Y6SbS4 (space group Cmcm, No. 63) by r2SCAN+rVV10 → elongation ratio of the Wulff shape 1.08, flatness of the equilibrium crystal shape 1.04, proportion of the equilibrium particle surface occupied by the dominant facet type 47 %, mean specific surface energy of the Wulff polyhedron 1.03 J m-2, formation energy of a 5-nanometer particle -1.747 eV per atom, sphericity of the Wulff shape 0.90
La4N3F (space group R-3m, No. 166) by DFT-r2SCAN → incompressibility 105 GPa
GeSiSe3 (space group C2/m, No. 12) by DFT-HSE06 → calculated minimum direct band gap 1.63 eV, crystallographic density Dx 4.02 g/cm3, formation energy with respect to competing phases 85 meV per atom
W(N3)6 (space group P-3), interstitial H by the study of a defect in HSE06 (with r2SCAN+rVV10's lattice and size correction) → HSE06 donor ionization energy 0.92 eV, acceptor transition level of the defect above the valence band maximum (HSE06) 2.76 eV, HSE06 trap depth of the deepest defect level, relative to the nearest band edge 0.92 eV, HSE06 formation energy of H_i⁺ at the VBM (H2 gas reference) -1.20 eV
Sc6TeO12 (space group R-3, No. 148), (0001) surface plane by DFT-r2SCAN → surface formation energy 0.98 J m-2
alpha-P4S3 by an optimally tuned hybrid (PBE-based) → calculated band gap indirectness (E_dir − Eg) from the optimally tuned hybrid 0.01 eV, SR exact-exchange weight from optimal tuning 31.1 %, spread of the Wannier function used for tuning 4.39 Å²
L12 PdCu3 (space group Pm-3m, No. 221), (111) surface plane by DFT-r2SCAN → surface formation energy 1.51 J m-2
Cu2CdGeTe3Se (space group Cm, No. 8) by HSE06 with spin-orbit coupling where it matters, at 300 K → HSE06 hole DOS mass 0.44 m₀
A15 Mo3Ir, (110) surface plane by DFT-r2SCAN → surface formation energy 3.05 J m-2
rock-salt CaTe (space group Fm-3m) by DFT-HSE06 → calculated electronic band gap 2.29 eV; vs measured: optical gap = 4.1 eV
In4SbTe3 (space group I4/mmm, No. 139), (105) surface plane by r2SCAN+rVV10 → surface formation energy 0.53 J m-2
Zr2NiAs2 (space group P63/mmc, No. 194) by DFT-r2SCAN → incompressibility 147 GPa